Computed values

r²SCAN run on Y4N2Te3 (space group C2/m, monoclinic) finished: G = 18 GPa, modulus of elasticity = 49 GPa
r2SCAN+rVV10 run on ZnCdCa3As2S2 (space group R3m, rhombohedral) finished: G = 38 GPa, modulus of elasticity = 94 GPa
r²SCAN run on Al3ReTa2 (space group P6_3/mmc, hexagonal) finished: G = 111 GPa, modulus of elasticity = 282 GPa
r2SCAN+rVV10 run on In2Hg3PbTe8 (space group P-4, tetragonal) finished: G = 13 GPa, modulus of elasticity = 35 GPa
r2SCAN+rVV10 run on In2SiSe3 (space group P-1, triclinic) finished: G = 10 GPa, modulus of elasticity = 25 GPa
r2SCAN+rVV10 run on OsSbS (space group Pbca, orthorhombic) finished: G = 115 GPa, modulus of elasticity = 281 GPa
r2SCAN+rVV10 run on Sc3Ge6SbTe12 (space group P-1, triclinic) finished: G = 27 GPa, modulus of elasticity = 66 GPa
r2SCAN+U+rVV10 run on strontium titanium oxide (space group R-3, rhombohedral) finished: G = 56 GPa, modulus of elasticity = 147 GPa; vs experiment: SrTiO3 (Pm-3m): Young's modulus 285 GPa; SrTiO3 (perovskite, Pm-3m): shear modulus 116.78 GPa (298 K, Hill average of single-crystal elastic constants, ultrasonic pulse)
r²SCAN run on SnIn15MgK15O32 (space group Cm, monoclinic) finished: G = 51 GPa, modulus of elasticity = 130 GPa
r²SCAN run on Sr5Ru3H16 (space group R3m) finished: G = 33 GPa, modulus of elasticity = 82 GPa
r²SCAN run on PaNaO3 (space group R-3, rhombohedral) finished: G = 22 GPa, modulus of elasticity = 60 GPa
r²SCAN run on V13O16 (space group I-43m, cubic) finished: G = 78 GPa, modulus of elasticity = 205 GPa
r²SCAN run on chalcopyrite BeSiAs2 (space group I-42d, tetragonal) finished: G = 64 GPa, modulus of elasticity = 153 GPa
r2SCAN+rVV10 run on ordered ZnIn0.5Al1.5Se4 (space group P1, triclinic) finished: G = 24 GPa, modulus of elasticity = 61 GPa
r2SCAN+rVV10 run on Sn3HgCa2As2Se2 (space group P-3m1, trigonal) finished: G = 20 GPa, modulus of elasticity = 51 GPa
r²SCAN run on Nb8Ag5O24 (space group P222, orthorhombic) finished: G = 61 GPa, modulus of elasticity = 161 GPa